DFT results

Compound & Space group & Case & Method & Remark & Result & observed \\
\hline
AlTa6Si & Pm-3, No. 200 & - & DFT-r2SCAN & - & average volume per atom 17.0 Å³/atom & - \\
In5PAs2Sb2 & C2/m, No. 12 & strained +2.25% in shear between [001] and [010] & DFT-r2SCAN & - & lowest optical-branch frequency at the BZ center (negative for an imaginary mode) 38.37 cm-1 & - \\
Ca3LaAl8 & P3m1 & - & DFT-r2SCAN & - & near-Fermi-level density of states (DOS, window half-width ≈ 0.4 eV) 0.484 states/eV per atom & - \\
NaLaBaS3 & Cmcm, No. 63 & - & AM05 & - & harmonic average of the effective mass of holes over crystal directions 1.413 m_0 & - \\
In2MnZnF6 & Fm-3m & - & DFT-PBEsol & - & arithmetic mean of the Voigt and Reuss shear moduli 23.74 GPa; Hill-averaged Young's modulus 64.75 GPa; elastic modulus C11 117.6 GPa; elastic modulus C12 59.69 GPa; elastic modulus C44 20.80 GPa; highest spin magnetic moment among all atomic sites 4.326 μB & - \\
Co2Ru3Nb & P-6m2, No. 187 & - & PBEsol+SOC & - & near-Fermi-level density of states (DOS, window half-width ≈ 0.2 eV) 1.213 states/eV per atom; highest spin magnetic moment among all atomic sites 1.123 μB; maximum on-site orbital magnetic moment (absolute value) 0.065 μB & - \\
Sc3MgGa2 & P4/mmm & - & GAM & - & enthalpy of formation -0.45 eV atom⁻¹ & - \\
TiNbWAl & P4mm & - & DFT-PBEsol & - & B0 171 GPa & - \\
PtCoO2 & R-3m & - & DFT-PBEsol & - & ρph(300 K) in the ab plane 2.561 μΩ-cm; ρc (phonon-limited, 300 K) 1407 μΩ-cm; EPC constant λ 0.075; electronic mean free path ℓ at 300 K 56.14 nm & resistivity = 2.1 μΩ cm (delafossite, single crystal, in the basal plane, 295 K, four-probe a.c. transport), resistivity = 1.82 μΩ cm (in the basal plane, 295 K, ion-beam-patterned bars) \\
NaS & P-6m2 & - & DFT-r2SCAN & - & lattice parameter a 4.420 Å; lattice constant c 5.295 Å; crystal density 2.041 g/cm^3; mean nearest-neighbor separation 2.517 Å & NaS (α, Na2O2 type, P-62m): density = 2.01 g/cm³ \\
In2S2Se & Immm, No. 71 & - & PET-MAD-S 1.6 (machine-learned potential) & - & average volume per atom 24.6 Å³/atom & - \\
Al3GaAs4 & P3m1, No. 156 & - & DFT-PBEsol & - & average volume per atom 22.8 Å³/atom & - \\
GaTi2N & R3m, No. 160 & - & DFT (LDA) & doubtful: it includes the strain energy of another functional's geometry & enthalpy of formation -1.44 eV atom⁻¹ & - \\
RuCrZrV & P4mm, No. 99 & - & MACE-MPA-0 (machine-learned potential) & - & B0 178 GPa & - \\
ZrFe4Pd & F-43m & - & OFR2 & - & enthalpy of formation -0.20 eV atom⁻¹ & - \\
Ca2H3Br & P-3m1, No. 164 & - & DFT-r2SCAN & - & average volume per atom 15.0 Å³/atom & - \\
V6CN5 & P-3m1, No. 164 & - & r2SCAN+SOC & - & enthalpy of formation -1.06 eV atom⁻¹ & - \\
Zn3ZrTi2 & P4/mmm, No. 123 & - & DFT-PBEsol & - & lowest optical-branch frequency at the BZ center (negative for an imaginary mode) 115.9 cm-1 & - \\
PbGeSi2O8 & Immm & - & DFT-HSE06 & - & theoretical minimum direct energy gap 3.392 eV & - \\
Ni3Rh2 & Immm, No. 71 & - & r2SCAN+rVV10 & - & net magnetization 0.90 Bohr magnetons per atom & - \\
NiPtRuSi3 & R3m, No. 160 & - & SG4 & - & theoretical band-gap energy 0.00 eV & - \\
Ag5Ti & P4/mmm, No. 123 & - & DFT-HSE06 & doubtful: a missing or small moment may come from starting with too little spin, or none & average volume per atom 17.5 Å³/atom & - \\
PbHf2Ba3O9 & P-3m1, No. 164 & - & DFT-r2SCAN & doubtful & electron effective mass 0.65 m_0 & - \\
BaEu4Cd & P4/mmm & on the lattice of BaEu4Y & PET-OMat-S (machine-learned potential) & without LO-TO splitting & maximum zone-center phonon frequency (no LO-TO splitting) 87 cm-1 & - \\